DFT results

Q: What does DFT-r2SCAN give for BeHg3Te2S2 (No. 35)?
A: The formation enthalpy is -0.31 eV/atom.

Task: estimate the CHGNet 0.3.0 (machine-learned potential) result for the molybdenum niobium oxide MoNbO4 (No. 113) (remark: doubtful: it relaxed to a cell whose proportions differ from the given one's by over 8%).
Answer: Voigt–Reuss–Hill shear modulus 43.89 GPa, isotropic Young's modulus in the Voigt–Reuss–Hill (VRH) scheme 121.9 GPa, c11 205.1 GPa, c12 174.5 GPa, c13 155.6 GPa and c33 264.1 GPa

Task: estimate the PET-MAD-S 1.6 (machine-learned potential) result for Cd2Zn2SSe3 (Amm2).
Answer: formation enthalpy -0.83 eV/atom

Q: What does DFT-r2SCAN give for Nb4TaC2N3 (P-6m2)?
A: The intrinsic resistivity at 300 K is 35.5 uOhm cm.

Task: estimate the DFT-r2SCAN result for MgCdSTe (No. 156) (+1% strain along the [0001] axis, no transverse cell relaxation) (remark: without LO-TO splitting).
Answer: highest Γ-point phonon frequency 339 cm^-1

Task: estimate the DFT-HSE06 result for potassium sulphate (K2SO4) (No. 139).
Answer: computed direct gap E_g,dir 2.801 eV

Q: What does GW (G0W0@HSE06) give for the strontium calcium gold antimonide SrCaAuSb (No. 216)?
A: The computed electronic band gap is 0.75 eV.

Task: estimate the DFT-r2SCAN result for SrMn2Bi2 (P-3m1) (on the lattice of CaMn2Bi2) (remark: without LO-TO splitting).
Answer: highest Γ-point phonon frequency 176 cm^-1

Q: What does PET-OMat-S (machine-learned potential) give for Ga3Al2As4Sb (No. 160)?
A: The lowest optical phonon frequency at Γ (imaginary shown as negative) is 39.20 cm^-1.

Q: What does MACE-MPA-0 (machine-learned potential) give for the strontium nickel ruthenium germanide SrNiRuGe2 (No. 119)?
A: The bulk elastic modulus is 68 GPa.

Task: estimate the DFT-HSE06 result for Hg2Zn5S5Te2 (No. 160).
Answer: computed direct gap E_g,dir 0.650 eV and hole eff. mass (directional harmonic avg.) 0.317 m_0

Q: What does DFT-r2SCAN give for the scandium gallium phosphide Sc2GaP (No. 63)?
A: The electronic density of states near the Fermi level (within about 0.2 eV) is 0.485 states/eV per atom.

Task: estimate the DFT-HSE06 result for CsCl-type potassium hydride (biaxial ε_∥ = +2.4%, (001) plane).
Answer: computed direct gap E_g,dir 4.736 eV, energy relative to the unstrained structure 3.131 meV per atom and mean in-plane stress (negative in compression) 1.144 GPa

Q: What does MACE-MPA-0 (machine-learned potential) give for ordered Mg0.75Zn0.25Se (No. 8)?
A: The volume is 26.4 Å³ per atom.

Task: estimate the PBEsol+D3 result for the magnesium lead oxide MgPb3O4 (No. 215).
Answer: volume 19.1 Å³ per atom

Q: What does DFT-PBEsol give for Ta5Cr (P4/mmm)?
A: The c33 is 295.6 GPa, the c44 is 27.02 GPa, the Poisson's ratio (Voigt–Reuss–Hill average) is 0.403, the polycrystalline longitudinal elastic wave velocity v_l is 4.118 km/s, the v_t (polycrystal) is 1.657 km/s and the Debye temperature derived from elastic moduli is 219.1 K.

Q: What does DFT-HSE06 give for Ca2Y2AgAuTe6 (No. 38) (biaxial ε_∥ = +2%, (001) plane)?
A: The computed direct gap E_g,dir is 1.627 eV.

Task: estimate the vdW-DF2 result for KAgH2F4 (No. 97).
Answer: volume 13.1 Å³ per atom

Q: What does BLYP give for intermetallic ScTiPd4Al2 (No. 123)?
A: The volume is 16.5 Å³ per atom.

Experimentally, ZnS (8-layer polytype, P63mc) has a volume of 19.71 Å³/atom (diffraction).
Task: estimate the DFT (LDA) result for rock-salt zinc sulphide (No. 225).
Answer: volume 15.3 Å³ per atom

Task: estimate the DFT-HSE06 result for Hf2WAl3 (R-3m) (+3% uniaxial strain along [0001], other dimensions held) (remark: without LO-TO splitting).
Answer: highest Γ-point phonon frequency 481 cm^-1

Q: What does DFT-PBEsol give for Sc4GeSe2P (No. 10)?
A: The volume is 19.5 Å³ per atom.

Task: estimate the DFT-r2SCAN result for CdIn2SiO6 (R3) (+2.25% biaxial strain in the (0001) plane, other dimensions held).
Answer: lowest optical phonon frequency at Γ (imaginary shown as negative) 86.48 cm^-1, mean electronic dielectric constant ε_∞ 4.372 and directionally averaged long-wavelength refractive index 2.091

Measurements on Zr3N4 (I-43d) find a band gap of 1.6 eV (cubic (c-Zr3N4)).
Task: estimate the GW (G0W0@r2SCAN) result for Th3P4-type zirconium(IV) nitride.
Answer: computed electronic band gap 1.16 eV

Task: estimate the PET-OMat-S (machine-learned potential) result for intermetallic CuTaSn (No. 194).
Answer: volume 17.2 Å³ per atom

Q: What does DFT-PBEsol give for intermetallic HfSc3Ir2 (No. 42)?
A: The formation enthalpy is -0.72 eV/atom.

Task: estimate the WC result for intermetallic BaZnGa (No. 187).
Answer: formation enthalpy -0.30 eV/atom

Task: estimate the MEAM (force field) result for intermetallic PdCu2 (No. 12) (remark: without LO-TO splitting).
Answer: highest Γ-point phonon frequency 211 cm^-1

Task: estimate the WC result for SnPb3Ge4Si4 (No. 1) (remark: doubtful: it includes the strain energy of another functional's geometry).
Answer: formation enthalpy 0.22 eV/atom

Q: What does PBEsol+D3(BJ) give for AlBP2 (No. 156) (+2% uniaxial strain parallel to [11-20])?
A: The volume is 15.6 Å³ per atom.

Q: What does HSE06+D3(BJ) give for ZrSn2Se4Te2 (P3m1)?
A: The volume is 25.9 Å³ per atom.

Q: What does SOGGA give for AlB2N3 (No. 119)?
A: The volume is 7.2 Å³ per atom.